Sr2Sc2O5 (P4/mmm), under uniaxial strain of -2% in the [100] direction
functional: SCAN+rVV10
energy relative to the unstrained cell: 0.643 meV/atom
uniaxial stress, positive in tension: -0.747 GPa

Sn3CdO4 (R-3m)
functional: SevenNet-0 (machine-learned potential)
volume: 16 Å³ per atom

Fe3Pt12Al (P4/mmm)
functional: HSE06
remark: not the ground state
theoretical band gap: 0.0 eV

ScGaB2O6 (R-3)
functional: PBEsol
electron effective mass: 1.64 electron masses

Ta2Te3 (C2/m)
functional: r²SCAN+D3(BJ)
volume: 26 Å³ per atom
measured: volume = 25.83 Å³/atom (diffraction)

Ge2Pb7C3 (Cm)
functional: PBEsol
formation energy: 0.8 eV per atom

CaCu (Pm-3m)
functional: PBEsol
elastic constant C44: 25.29 GPa
Poisson's ratio (Hill average): 0.280
longitudinal speed of sound in a polycrystal: 4.231 km/s
transverse speed of sound in a polycrystal: 2.338 km/s
elastic Debye temperature: 279.3 K

BaNb2O6 (Pmma), (001) plane strained biaxially by +2.4%
functional: HSE06
theoretical smallest direct gap: 3.688 eV
measured: unstrained BaNb2O6 (C2221): band gap = 3.77 eV (powder, diffuse reflectance)

ScAuAl (P-62c), (10-10) plane strained biaxially by +1.6%
functional: PBEsol
remark: doubtful: the k-mesh, or the interpolation on it, may be too coarse
energy relative to the unstrained cell: 5.080 meV/atom

Zr8Mo (I4/mmm)
functional: GAM
theoretical band gap: 0.0 eV

Ti5Al11 (P4mm)
functional: EAM (force field)
volume: 17 Å³ per atom

Na2VS2F (C2/m)
functional: PBEsol+DMFT
largest lasting moment of a d shell in the paramagnet: 1.690 μB
largest instantaneous moment of a d shell: 2.293 μB
mass enhancement of the quasiparticles: 3.190

C10H9NO2 (P21), external pressure of 2 GPa
functional: r²SCAN+D3(BJ)
longest distance from O to its first shell of neighbours: 1.215 Å
change in volume: -10.77 %

Sc4Ag4Te7Se (R3m)
functional: r2SCAN
theoretical smallest direct gap: 0.809 eV

Cd4ScAlO7 (P63/mmc)
functional: PBEsol
volume: 14 Å³ per atom

Bi2O2Se (Immm), on the lattice of Bi2O2S
functional: HSE06
theoretical band gap: 1.3 eV

Na2O (P42/mnm)
functional: HSE06
theoretical band gap: 2.4 eV

Pd3Au2In2 (C2/m)
functional: r2SCAN
formation energy: -0.4 eV per atom

CaNiN (P4/mmm), under uniaxial strain of -1.6% in the [001] direction
functional: PBEsol
volume: 14 Å³ per atom
measured: unstrained CaNiN (P42/mmc): volume = 14.98 Å³/atom (diffraction)

Pt5PdCo6 (Immm)
functional: PBEsol+DMFT
largest lasting moment of a d shell in the paramagnet: 1.346 μB
largest instantaneous moment of a d shell: 1.822 μB
mass enhancement of the quasiparticles: 3.025

C6H23N3NiO7Se (P-1), lattice fixed to that of C6H23N3NiO7S
functional: B3LYP
theoretical band gap: 4.3 eV

YRuPO (P4/nmm), (001) plane strained biaxially by -1%
functional: LDA+SOC
theoretical band gap: 0.0 eV

HfTi2SnS8 (P3m1), external pressure of 3 GPa
functional: B3PW91
theoretical band gap: 1.3 eV

WMo3Se3Te5 (P3m1), +1.5% biaxial strain in the (0001) plane
functional: rev-vdW-DF2
volume: 24 Å³ per atom